NiSbSe4 [C2/m]
functional: DFT (PBEsol)
density of states N(E) averaged over approximately E_F ± 0.2 eV: 0.617 states/eV per atom

YPt2Pb [P63/mmc]
functional: rMS-RPBEl
density of states N(E) averaged over approximately E_F ± 0.2 eV: 0.503 states/eV per atom

Ti3Cu4 [I4/mmm]
functional: DFT (r2SCAN)
density of states N(E) averaged over approximately E_F ± 0.2 eV: 0.390 states/eV per atom
degree of spin polarisation around E_F: -7.22 %
maximum local spin moment: 0.386 Bohr magnetons
measured: ordered moment 0.17 μB (single crystal, for Ti, 5 K, single-crystal neutron diffraction)

La2Ir3NiP4 [P-4m2], applied [110]–[001] shear of +3.6%
functional: BLYP
remark: doubtful: the cells may differ in a second way, such as a distortion that only some of them made, so their differences needn't come from the stated change
density of states N(E) averaged over approximately E_F ± 0.2 eV: 0.583 states/eV per atom

Ba2IrCuCd4 [Amm2]
functional: SOGGA
density of states N(E) averaged over approximately E_F ± 0.2 eV: 0.541 states/eV per atom

Mg5Zr4 [I4/mmm]
functional: DFT (PBEsol)
density of states N(E) averaged over approximately E_F ± 0.2 eV: 0.740 states/eV per atom
Voigt–Reuss–Hill shear modulus: 31.42 GPa
VRH-averaged elastic modulus E: 80.12 GPa
elastic stiffness coefficient c11: 98.09 GPa
elastic stiffness coefficient c12: 24.84 GPa
elastic stiffness coefficient c13: 52.94 GPa

GaSnBi [I4mm]
functional: rev-vdW-DF2
density of states N(E) averaged over approximately E_F ± 0.2 eV: 0.515 states/eV per atom
average v_F: 10.64 10⁵ m/s

W3Ru3AgAl [Pmm2]
functional: DFT (PBEsol)
density of states N(E) averaged over approximately E_F ± 0.2 eV: 0.933 states/eV per atom

TiS2 [P63/mmc]
functional: r2SCAN+D3(BJ)
density of states N(E) averaged over approximately E_F ± 0.2 eV: 0.228 states/eV per atom

Ba2PtFeZn6 [Fm-3m], at 4 GPa
functional: DFT (PBEsol)
density of states N(E) averaged over approximately E_F ± 0.2 eV: 0.500 states/eV per atom

ZrW3Si2 [Fmm2], at the lattice parameters of ZrTa3Si2
functional: SOGGA11
density of states N(E) averaged over approximately E_F ± 0.2 eV: 0.815 states/eV per atom

Al4N3P [R3m]
functional: WC
density of states N(E) averaged over approximately E_F ± 0.2 eV: 0.125 states/eV per atom